| crystal | symmetry | case | experiment | theory | remark | result |
|---|---|---|---|---|---|---|
| monoclinic Ga2SeS | P2/m | - | - | r2SCAN+D4 | - | volume 23.2 Å³/atom |
| CsBeBr3 | C2/m | neutral Be vacancy, 40-atom cell | - | HSE06 | - | calculated widest gap near the Fermi level 3.486 eV; calculated gap between filled and empty levels 1.946 eV |
| tetragonal Al2ZrSc9 | P4/mmm | - | - | vdW-DF-cx | - | density of states within about 0.4 eV of the Fermi level 1.342 states/eV per atom |
| rhombohedral GaPtBa2 | R3m | - | - | r²SCAN | - | density of states within about 0.4 eV of the Fermi level 0.870 states/eV per atom |
| monoclinic Cu4Pt3(001) | C2/m | film thickness 12.2 Å | - | r2SCAN+SOC | - | work function 4.80 eV |
| tetragonal ZnCuBa4(101) | P4/mmm | film thickness 11.5 Å | - | HSE06 | - | density of states within about 0.2 eV of the Fermi level 0.863 states/eV per atom |
| monoclinic Ni3PdPt | C2/m | Au substitutional on Pd, 1 out of 6 | - | r²SCAN | - | density of states within about 0.4 eV of the Fermi level 0.979 states/eV per atom; spin polarisation near the Fermi level -65.16 %; net spin moment of the cell 18.04 μB; largest spin moment on one atom 0.948 μB |
| tetragonal Pd2Ti(001) | I4/mmm | film thickness 17.2 Å | - | LDA | doubtful: it includes the strain energy of another functional's geometry | surface energy 2.11 J/m2 |
| tetragonal CoAl2PtIr2 | I4/mmm | - | - | PBEsol+DMFT | - | largest lasting moment of a d shell in the paramagnet 1.636 μB; largest instantaneous moment of a d shell 1.902 μB |
| monoclinic Ce2Br5(001) | P21/m | film thickness 13.4 Å | - | MS1 | - | electron affinity 4.08 eV |
| hexagonal Ti5Si3 | P63/mcm | Ag substitutional on Si, 1 out of 12 | - | TM | - | density of states within about 0.4 eV of the Fermi level 0.759 states/eV per atom |
| orthorhombic Nb3TaO8 | Immm | - | - | PBEsol | - | density of states within about 0.4 eV of the Fermi level 0.457 states/eV per atom; shear modulus (Hill average) 99.74 GPa; Young's modulus (Hill average) 265.1 GPa; Poisson's ratio (Hill average) 0.329; longitudinal speed of sound in a polycrystal 7.489 km/s; transverse speed of sound in a polycrystal 3.782 km/s |
| tetragonal Cu2PtCo(110) | P4mm | film thickness 5.6 Å | - | r²SCAN | - | net magnetic moment 0.58 μB/atom |
| BaYCo4P4 | P4/mmm | (101) surface, 14.1 Å film | - | PET-OMat-S (machine-learned potential) | - | surface energy 0.99 J/m2 |
| tetragonal PtZr2Ge2 | P4/mbm | neutral Pt antisite on the Ge site, 30 atoms per supercell | - | vdW-DF2 | doubtful: the average over energy may be far from the value at the Fermi level itself, and can even change the other way | density of states within about 0.4 eV of the Fermi level 0.502 states/eV per atom |
| monoclinic ZnSeF(100) | C2 | film thickness 10.2 Å | - | HSEsol | - | ionization energy 6.31 eV |
| monoclinic VRb2F2Cl4(110) | C2/m | film thickness 16.8 Å | - | HSEsol | - | largest spin moment on one atom 0.810 μB |
| tetragonal AlMoTaTi | P4mm | - | - | PET-MAD-S 1.6 (machine-learned potential) | - | bulk modulus 153 GPa |
| orthorhombic ZnGeAs2 | Ama2 | - | ZnGeAs2 (I-42d): formation enthalpy = -73.2 kJ/mol, or -0.19 eV/atom | SevenNet-l3i5 (machine-learned potential) | - | formation energy -0.14 eV/atom |
| hexagonal InAgTi(11-20) | P63/mmc | film thickness 4.6 Å | - | r²SCAN | - | work function 4.35 eV |
| rhombohedral GeAs2Te4 | R-3m | B substitutional on Ge, 1 out of 4 | - | HSE06 | - | calculated widest gap near the Fermi level 0.415 eV; calculated gap between filled and empty levels 0.000 eV |
| monoclinic AgKCl3 | C2/c | Sr substitutional on K, 1 out of 6 | - | HSE06 | - | calculated widest gap near the Fermi level 3.001 eV; calculated gap between filled and empty levels 0.000 eV; net spin moment of the cell 1 μB; largest spin moment on one atom 0.298 μB |
| tetragonal AlZn2SrSi(100) | I4mm | film thickness 4.2 Å | - | PBEsol | - | density of states within about 0.2 eV of the Fermi level 0.455 states/eV per atom |
| HfSn3O8 | Cm | Nb substituting for Sn (site 1 of 3), 1 in 9 | - | PBEsol | - | calculated widest gap near the Fermi level 2.371 eV; calculated gap between filled and empty levels 0.000 eV |
| ZnSnSbBi | - | slab model of the (11-20) surface, thickness t ≈ 9 Å (ordered-cell indices), P substitution at the outermost Bi sites | - | LDA | - | electron affinity 4.54 eV |
| tetragonal Sn4Cd4SeS5Te2 | I4mm | - | - | BEEF-vdW | - | density of states within about 0.4 eV of the Fermi level 0.155 states/eV per atom |
| TaPdNiTe3 | - | neutral Ta vacancy in a sheet, 36-atom cell | - | v2-sregTM | - | work function 4.69 eV |
| orthorhombic V2Zn3O8 | Cmce | - | band gap = 2.96 eV (powder, UV-vis absorption edge with integrating sphere) | HSE06 | - | calculated widest gap near the Fermi level 4.506 eV; calculated gap between filled and empty levels 4.506 eV |
| orthorhombic AgSc5Se4S4 | Imm2 | - | - | HSE06 | - | formation energy -1.82 eV/atom |
| VCr2Mn | I4/mmm | Cd substituting for Mn, 1 in 8 | - | PBEsol | - | substitution energy 3.06 eV |
| triclinic Si8Ge5Sn3 | P1 | neutral Si vacancy (site 3 of 8), 32 atoms per supercell | - | r²SCAN | - | density of states within about 0.4 eV of the Fermi level 0.160 states/eV per atom |
| trigonal Co2Rh2Ru | P3m1 | Fe substitutional on Co (next to 12 Co), 6.25% Fe-doped | - | PBEsol | - | density of states within about 0.4 eV of the Fermi level 1.269 states/eV per atom; spin polarisation near the Fermi level -6.31 %; net spin moment of the cell 26.22 μB; largest spin moment on one atom 2.563 μB |